## CoTeBr in R3m
LDA+U results
volume: 21.8 Å³ per atom

## MgIrZn2 in Fmmm, No. 69
PBEsol results
volume: 14.2 Å³ per atom

## Y2ZnSn in P21/m
r2SCAN results
volume: 25.8 Å³ per atom

## MnFe2Ni in P3m1
r2SCAN+rVV10 results
volume: 12.2 Å³ per atom

## RbScS2 in R-3m, No. 166
PBEsol results
volume: 23.5 Å³ per atom
experimental value: volume 23.98 Å³/atom (293 K, diffraction)

## SrGeN2 in I-42d, No. 122
PET-OMat-S (machine-learned potential) results
volume: 14.8 Å³ per atom

## K2LiGaP2 in Ibam
PBEsol results
volume: 22.7 Å³ per atom

## LaPdCuSn2 in P4/nmm, No. 129
MACE-MPA-0 (machine-learned potential) results
volume: 22.7 Å³ per atom

## Al3GaTe10 in P1, No. 1
PET-OMAD-S+D3(BJ) (machine-learned potential) results
volume: 28.5 Å³ per atom

## 1T-platinum(IV) selenide in P-3m1, No. 164
LDA results
volume: 19.2 Å³ per atom
experimental value: volume 20.18 Å³/atom (diffraction)

## TaV3N3 in C2/m, No. 12
r2SCAN results
volume: 10.1 Å³ per atom

## YRuO4 in P21/c, No. 14
r2SCAN results
volume: 11.8 Å³ per atom

## beta-RbCrCl3 in C2/m
MACE-MPA-0 (machine-learned potential) results
remark: not the ground state
volume: 28.6 Å³ per atom

## Zr2PdAl2 in P4/mbm, No. 127
PBEsol results
volume: 18.1 Å³ per atom

## Ca4Mg4Si3Ge in I4mm
r2SCAN results
volume: 23.4 Å³ per atom

## BiInF6 in R-3, No. 148
PET-MAD-S 1.6 (machine-learned potential) results
remark: doubtful: it relaxed to a cell whose proportions differ from the given one's by over 8%
volume: 16.3 Å³ per atom